crystal, space group, case, method, remark, result, experiment
K₂NaUCl₆ (potassium sodium uranium chloride), "Fm-3m, #225", -, SOGGA, -, largest on-site spin moment 2.875 μ_B, -
Rb₂MnFeC₆N₆, "Fm-3m, #225", -, HSE06, -, largest on-site spin moment 4.558 μ_B, -
Mn2O3, R-3, -1% biaxial strain in the (0001) plane, SCAN+rVV10, -, largest on-site spin moment 4.642 μ_B, "unstrained Mn2O3 (Pbca): ordered moment = 3.3 μB (for Mn, 2 K, neutron powder diffraction)"
super-tetragonal bismuth ferrite, -, +2.4% axial strain along [110] at fixed cross-section, B3PW91, -, largest on-site spin moment 4.032 μ_B, unstrained BiFeO3 (R3c): ordered moment = 3.75 μB (for Fe)
CsScMnI₆ (cesium scandium manganese iodide), "P312, #149", biaxially strained by +1.5% in the (0001) plane, B1WC, -, largest on-site spin moment 4.466 μ_B, -
Cs2CrF5, P4/mmm, on the lattice of Cs2MoF5, HSE06, -, largest on-site spin moment 2.859 μ_B, -
CsMnBr₃ (cesium manganese bromide), "P6₃/mmc, #194", biaxially strained by +1% in the (0001) plane, HISS, not the ground state, largest on-site spin moment 4.657 μ_B, "unstrained CsMnBr3 (CsNiCl3 type, P63/mmc): ordered moment = 3.5 μB (for Mn, 4.5 K)"
MnTcF₆ (manganese technetium fluoride), "Fm-3m, #225", ↑↓↑↓ spin stacking of (111) planes, HSE06, -, largest on-site spin moment 4.617 μ_B, -
SrCoInF7, C2/c, -, r²SCAN, -, largest on-site spin moment 2.750 μ_B, -
Pb2CuWO6, C2/m, -, HSE06, -, largest on-site spin moment 0.765 μ_B, -
Ca₅MgIr₂O₁₂ (calcium magnesium iridium oxide), "P1, #1", -, r²SCAN, -, largest on-site spin moment 1.667 μ_B, -
CsRbMgCrH₆, "P3m1, #156", ↑↓↑↓ spin stacking of (10-10) planes, PBEsol+SOC, -, largest on-site spin moment 1.912 μ_B; maximum absolute local orbital moment 0.005 μ_B, -